Q: What does DFT-PBE give for the point defect Nb_Ti in Ti6Ir7Al16 [No. 225] (1 in 6)?
A: The lattice constant a is 12.15 Å, the mean distance from the doped site to its 16 nearest neighbours is 3.073 Å and the change in volume per atom is -0.029 %.

Q: What does PBE+D3(BJ) give for the point defect Ge_Bi (next to 1 Se and 5 Te) in BiSbSeTe2 [No. 1] (1 in 6)?
A: The lattice constant a is 4.205 Å, the lattice constant b is 7.285 Å, the lattice constant c is 10.22 Å, the mean distance from the doped site to its 6 nearest neighbours is 2.961 Å and the change in volume per atom is -2.280 %.

Q: What does DFT-PBEsol give for the point defect N_C in a sheet of carbon (C) (1 in 32)?
A: The lattice constant a is 2.455 Å, the height between the outermost atoms is 0.000 Å, the mean distance from the doped site to its 3 nearest neighbours is 1.404 Å and the change in area per atom is -0.398 %.

Q: What does DFT-PBE give for WIrO4 [No. 65]?
A: The lattice constant a is 6.603 Å, the lattice constant b is 6.758 Å, the lattice constant c is 3.048 Å, the density is 10.74 g/cm³, the mean distance to the nearest neighbour is 1.987 Å and the shortest distance between two atoms is 1.942 Å.

Task: estimate the DFT-PBEsol result for the point defect W_Sb in famatinite (Cu3SbS4) (1 in 4).
Answer: lattice constant a 5.337 Å, lattice constant c 10.57 Å, mean distance from the doped site to its 4 nearest neighbours 2.246 Å and change in volume per atom -1.373 %

Task: estimate the DFT (LDA) result for Mg7ZnO8 [Cmmm].
Answer: lattice constant a 5.898 Å, lattice constant b 11.79 Å and lattice constant c 4.169 Å

Task: estimate the DFT-PBEsol result for the point defect Ga_Ti in titanium orthosilicate (TiSiO4) [No. 216] (1 in 4).
Answer: lattice constant a 7.898 Å, mean distance from the doped site to its 4 nearest neighbours 1.803 Å and change in volume per atom -0.140 %

Task: estimate the DFT-PBEsol result for MnP-type palladium monosilicide.
Answer: lattice constant a 5.549 Å, lattice constant b 3.451 Å, lattice constant c 6.080 Å, density 7.671 g/cm³, mean distance to the nearest neighbour 2.431 Å and shortest distance between two atoms 2.431 Å
In the lab, it shows a = 5.617, b = 3.391, c = 6.153 Å (diffraction, on the paper's own axes) and a density of 7.693 g/cm³ (MnP type, X-ray density).

Q: What does DFT-PBEsol give for AlSc2GaN4 [No. 139]?
A: The lattice constant a is 4.320 Å, the lattice constant c is 8.744 Å, the density is 4.937 g/cm³, the mean distance to the nearest neighbour is 2.130 Å and the mean distance from Ga to its 6 nearest neighbours is 2.205 Å.

Task: estimate the DFT-PBEsol result for rhombohedral AlLaO3.
Answer: lattice constant a 5.360 Å and lattice constant c 13.06 Å
Experiment gives it a = 3.79 Å (rhombohedrally distorted perovskite, pseudo-cubic cell).

Q: What does DFT (LDA) give for the point defect Zn_Mn in MnFe [No. 221] (6.25% Zn)?
A: The lattice constant a is 2.743 Å, the mean distance from the doped site to its 8 nearest neighbours is 2.423 Å and the change in volume per atom is 0.166 %.

Task: estimate the DFT-PBEsol result for ordered Sb2Se1.5Te1.5 [No. 2].
Answer: lattice constant a 4.139 Å, lattice constant b 7.121 Å and lattice constant c 10.23 Å

Q: What does DFT-PBE give for the point defect C_N (next to 6 Ti) in Ti3Cr2N5 [No. 166] (6.67% C) (remark: not the ground state)?
A: The lattice constant a is 3.000 Å, the lattice constant c is 35.98 Å, the mean distance from the doped site to its 6 nearest neighbours is 2.104 Å and the change in volume per atom is 0.469 %.

Task: estimate the DFT (LDA) result for the point defect C_N (next to 2 Al, 1 In and 3 Sc) in Sc3In2AlN6 [No. 12] (8.33% C).
Answer: lattice constant a 16.43 Å, lattice constant b 3.178 Å, lattice constant c 5.350 Å, mean distance from the doped site to its 6 nearest neighbours 2.222 Å and change in volume per atom 0.921 %

Task: estimate the DFT-PBE result for Bi substituting for Sn in SrGaSnH [P3m1] (1 in 9).
Answer: lattice constant a 4.529 Å, lattice constant c 5.148 Å, mean distance from the doped site to its 3 nearest neighbours 2.821 Å and change in volume per atom 1.369 %

Task: estimate the DFT-PBE result for Ta2NbN3 [P-6].
Answer: lattice constant a 5.236 Å and lattice constant c 2.921 Å